Calculated properties

When intermetallic NbRuZn (P6$_{3}$/mmc) is calculated with WC, the density of states within about 0.2 eV of the Fermi level is 1.276 states/eV per atom.

We ran OFR2 on Y$_{2}$AsTe (R$\bar{3}$m) and found that its energy of formation is -1.67 eV/atom.

We ran DFT-HSE06 on SnCdSeTe (P4mm) (remark: without LO-TO splitting) and found that its top optical phonon is 145 cm-1.

When Y$_{2}$GaSi$_{2}$ (yttrium gallium silicide) (P4/mbm) is calculated with PET-OMat-S (machine-learned potential), the shear modulus (Hill average) is 43.75 GPa, the Young's modulus (Hill average) is 111.4 GPa, the elastic constant C11 is 100.3 GPa, the elastic constant C12 is 72.55 GPa, the elastic constant C13 is 56.57 GPa and the elastic constant C33 is 177.2 GPa.

When ScYTa$_{2}$O$_{8}$ (scandium yttrium tantalum oxide) (P2) is calculated with DFT-HSE06, the computed smallest direct gap is 5.898 eV, the shear modulus (Hill average) is 63.96 GPa, the Young's modulus (Hill average) is 169.3 GPa, the Poisson's ratio (Hill average) is 0.324, the longitudinal speed of sound in a polycrystal is 5.885 km/s and the transverse speed of sound in a polycrystal is 3.004 km/s.

When InSbTe$_{2}$ (Cm) is calculated with DFT-PBEsol, the lattice constant a is 7.429 Å, the lattice constant b is 4.299 Å, the lattice constant c is 8.311 Å, the density is 6.456 g/cm³, the mean distance to the nearest neighbour is 3.102 Å and the mean distance from Sb to its 6 nearest neighbours is 3.074 Å.

When In$_{2}$GeBi$_{2}$ (C2/m) (using the In$_{2}$SnBi$_{2}$ cell parameters) is calculated with DFT-PBEsol, the mean distance to the nearest neighbour is 3.068 Å and the mean distance from the Ge site to its 9 nearest neighbours is 3.284 Å.

When La2InGa (Fm-3m) is calculated with N12-SX, the density of states within about 0.2 eV of the Fermi level is 0.323 states/eV per atom and the mean Fermi velocity is 5.530 10⁵ m/s.

We ran DFT-PBEsol on intermetallic La$_{2}$AgCd$_{3}$ (P$\bar{6}$m2) and found that its density is 8.144 g/cm³, its mean distance to the nearest neighbour is 2.996 Å, its lattice constant a is 5.007 Å, its lattice constant c is 6.790 Å and its mean distance from the Cd site to its first shell of neighbours is 3.170 Å.

When intermetallic WRuAg$_{2}$ (I$\bar{4}$m2) is calculated with PET-OMat-S (machine-learned potential), the lowest optical phonon at the zone centre (negative if imaginary) is 70.54 cm⁻¹.

When Ge$_{3}$S$_{4}$Te$_{2}$ (P3m1) (using the Sn$_{3}$S$_{4}$Te$_{2}$ cell parameters) is calculated with r²SCAN+rVV10 (remark: without LO-TO splitting), the top optical phonon is 319 cm-1.

When SnSi$_{7}$ (tin silicide) (P$\bar{4}$m2) (+2.4% biaxial strain in (001), no Poisson relaxation) is calculated with DFT-r2SCAN, the mean distance to the nearest neighbour is 2.434 Å, the shortest distance from Si to its first shell of neighbours is 2.409 Å and the longest distance from Si to its first shell of neighbours is 2.578 Å.

We ran DFT-HSE06 on Rb$_{5}$InC$_{2}$O$_{6}$F$_{2}$ (Pm) and found that its computed band gap is 4.38 eV.

When CdSbO$_{2}$F (P2$_{1}$/m) is calculated with r²SCAN+D3(BJ), the lattice constant a is 5.270 Å, the lattice constant b is 3.942 Å, the lattice constant c is 7.414 Å, the density is 6.189 g/cm³, the mean distance to the nearest neighbour is 2.055 Å and the β of the conventional cell is 96.63 °.

When InAlN$_{2}$ (indium aluminum nitride) (P3m1) (+1% strain applied along the [0001] axis) is calculated with LAK, the mean electron mass is 0.19 m_e.

When AlNbO$_{4}$ (aluminum niobium oxide) (Cmmm) (+3% strain applied along the [100] axis) is calculated with SCAN+rVV10, the computed band gap is 1.71 eV.

When Ag$_{2}$Ga$_{2}$SeTe$_{3}$ (C2) is calculated with MACE-MPA-0 (machine-learned potential), the energy of formation is -0.35 eV/atom.

We ran vdW-DF-cx on B2 RuAl (Pm-3m) (-1.5% uniaxial strain along [111]) and found that its volume is 13.2 Å³/atom. Experiment gives unstrained RuAl (Pm-3m) a volume of 13.39 Å³/atom (diffraction).

When Mg3RhAl3Si2 (P-62m) is calculated with PET-OMat-S (machine-learned potential), the elastic constant C44 is 44.00 GPa, the Poisson's ratio (Hill average) is 0.297, the longitudinal speed of sound in a polycrystal is 6.353 km/s, the transverse speed of sound in a polycrystal is 3.416 km/s and the elastic Debye temperature is 439.8 K.

We ran r²SCAN+SOC on intermetallic ZrCuPdAu (Pmmm) and found that its energy of formation is -0.30 eV/atom.

We ran MACE-MPA-0 (machine-learned potential) on Hf$_{2}$ZrPtS$_{8}$ (hafnium zirconium platinum sulfide) (C2/m) and found that its lowest optical phonon at the zone centre (negative if imaginary) is -44.21 cm⁻¹.

We ran WC on In$_{2}$GeSTe$_{2}$ (Fmm2) and found that its density of states within about 0.4 eV of the Fermi level is 0.387 states/eV per atom.

When Ba$_{2}$Al$_{3}$InSe$_{4}$Te$_{4}$ (Pm) is calculated with DFT-PBEsol, the bulk modulus is 25 GPa.

We ran DFT-HSE06 on Ta7Pt (I4/mmm) and found that its volume is 17.5 Å³/atom.

We ran DFT-r2SCAN on intermetallic LaAgInGa$_{2}$ (Imm2) and found that its density is 7.484 g/cm³, its lattice constant a is 4.366 Å, its lattice constant b is 4.428 Å and its mean distance from the Ag site to its 5 nearest neighbours is 2.662 Å.

When intermetallic MoCo$_{5}$ (P$\bar{6}$2m) is calculated with EAM (force field), the volume is 11.9 Å³/atom.

When Ti3MoRh2 (P4/mmm) is calculated with DFT-r2SCAN, the resistivity from phonons at 300 K (in the basal plane) is 24.75 μΩ cm, the resistivity from phonons at 300 K (along c) is 44.25 μΩ cm, the electron-phonon coupling constant λ is 0.416 and the electrons' mean free path at 300 K is 5.892 nm.

When La3AsPSe (C2/c) is calculated with DFT (LDA) (remark: doubtful: it includes the strain energy of another functional's geometry), the energy of mixing from La3As2Se and La3P2Se in the Immm structure is 1.241 meV/atom.

When BaPdH$_{6}$ (barium palladium hydride) (R$\bar{3}$m) is calculated with DFT-PBEsol, the elastic Debye temperature is 301.1 K.

We ran SevenNet-l3i5 (machine-learned potential) on TiTaC (titanium tantalum carbide) (R3m) and found that its shear modulus (Hill average) is 59.81 GPa, its Young's modulus (Hill average) is 159.2 GPa, its elastic constant C11 is 287.9 GPa, its elastic constant C12 is 125.3 GPa, its elastic constant C13 is 97.20 GPa and its elastic constant C33 is 220.4 GPa.

When intermetallic ScMnPb (P6$_{3}$/mmc) is calculated with HISS, the density of states within about 0.2 eV of the Fermi level is 0.455 states/eV per atom, the spin polarisation near the Fermi level is -32.68 % and the largest spin moment on one atom is 4.612 μB.

We ran DFT-r2SCAN on MgHfZrZn (P4mm) and found that its resistivity from phonons at 300 K (in the basal plane) is 38.97 μΩ cm, its resistivity from phonons at 300 K (along c) is 37.22 μΩ cm, its electron-phonon coupling constant λ is 0.501 and its electrons' mean free path at 300 K is 4.446 nm.